DFT results

Sb₂STe₂ [R3m]
functional: DFT (LDA)
calculated lowest direct band-gap energy E_dir: 0.280 eV

Pb3SeTe2 [P-3m1], at 1 GPa
functional: DFT (LDA)
calculated lowest direct band-gap energy E_dir: 0.548 eV

GaTe (gallium telluride), atomically thin sheet
functional: DFT (r2SCAN)
calculated lowest direct band-gap energy E_dir: 2.288 eV

BiSbSe₃, atomically thin sheet
functional: HSE06@PBE
calculated lowest direct band-gap energy E_dir: 1.483 eV

hexagonal BN, (0001)-plane biaxial strain: -3%, cell clamped out of plane
functional: HSE06@PBE
calculated lowest direct band-gap energy E_dir: 5.117 eV
observed: BN (hexagonal (layered), P63/mmc): smallest direct gap 6.42 eV (film, 300 K, photocurrent excitation spectroscopy)

2H-CuScO2 [P63/mmc]
functional: PBE0
calculated lowest direct band-gap energy E_dir: 4.514 eV
observed: CuScO2 (3-layer polytype, R-3m): optical gap 3.88 eV (powder, UV-vis absorption spectra)

ordered Mg₀.₅Cd₀.₅Cl₂, atomically thin sheet
functional: PBE0
calculated lowest direct band-gap energy E_dir: 6.545 eV

ordered GaP₀.₅As₀.₅ [P3m1]
functional: GW (G0W0@PBE)
calculated lowest direct band-gap energy E_dir: 1.188 eV
observed: GaP0.5As0.5 (alloy, F-43m): smallest direct gap 2.04 eV (polycrystal, 1e+17 carriers per cm³, 300 K, electroreflectance)

ordered AlSe₀.₇₅S₀.₂₅ [P3m1], using the Ga₄Se₃S cell parameters
functional: PBEsol0
calculated lowest direct band-gap energy E_dir: 3.273 eV

HgAlGaSe4 [I-4]
functional: HSEsol
calculated lowest direct band-gap energy E_dir: 2.185 eV

K₄BeP₂ (potassium beryllium phosphide) [R-3m]
functional: HSE06@PBE
calculated lowest direct band-gap energy E_dir: 1.798 eV

TiSiO₄ [C2]
functional: PBEsol0
calculated lowest direct band-gap energy E_dir: 6.231 eV

ordered In₀.₅Al₀.₅P₀.₇₅As₀.₂₅ [R3m], -1.2% (0001) biaxial strain
functional: RPBE
calculated lowest direct band-gap energy E_dir: 1.540 eV

TiSiC₂ [P3m1], +1.5% (0001) biaxial strain
functional: hybrid DFT (HSE06)
calculated lowest direct band-gap energy E_dir: 2.257 eV

Pb3Hf2O7 [I4/mmm], at 1.5 GPa
functional: rVV10
calculated lowest direct band-gap energy E_dir: 2.021 eV

GeSi₂N₄ [Pm], +1.2% (100) biaxial strain
functional: PBE0@PBE
calculated lowest direct band-gap energy E_dir: 5.763 eV